According to DFT-HSE06, Ge3Si6C [Cm] (-3% [001] uniaxial strain) has an average volume per atom of 18.4 Å3/atom. According to optPBE-vdW, RhBaPO6 [P312] has an average volume per atom of 13.8 Å3/atom. At the MACE-MPA-0 (machine-learned potential) level, Pd3Li2O4 [Immm] shows an average volume per atom of 11.5 Å3/atom. At the DFT-HSE06 level, GaZnLa [Imm2] shows an average volume per atom of 22.8 Å3/atom. According to GAM, AlIn5P4Sb2 [P3m1] (-0.75% [1-100] uniaxial strain) has an average volume per atom of 28.8 Å3/atom. At the DFT (LDA) level, ZnAu2GeS4 [I-42m] shows an average volume per atom of 20.3 Å3/atom. At the GFN1-xTB (tight binding) level, Ga5P3As2 [R3m] shows an average volume per atom of 23.0 Å3/atom. According to r2SCAN50+SOC, Li3AuCl4 [R3m] has an average volume per atom of 21.3 Å3/atom. According to vdW-DF-cx, Al5InAs3Sb3 [P3m1] has an average volume per atom of 27.2 Å3/atom. According to DFT-HSE06, Ti8Ni2AgPd [I4/mmm] has an average volume per atom of 15.5 Å3/atom. According to DFT (LDA), Pb3SnS2Se2 [Cmmm] (at 4 GPa) has an average volume per atom of 24.2 Å3/atom. At the DFT-HSE06 level, BeHgCdTe3 [Imm2] shows an average volume per atom of 30.6 Å3/atom. According to optB88-vdW, Al8P3As4Sb [Pm] has an average volume per atom of 23.2 Å3/atom. According to DFT-PBEsol, LuPtSi [Pnma] has an average volume per atom of 17.4 Å3/atom. At the r2SCAN+D3(BJ) level, cuprous iodide [C2/m] shows an average volume per atom of 29.8 Å3/atom. As measured, CuI (F-43m) has a volume of 29.08 Å³/atom (diffraction). According to DFT-HSE06, Zn3Pt2Sc [P6/mmm] (biaxially strained by +1% in the (0001) plane) has an average volume per atom of 16.5 Å3/atom.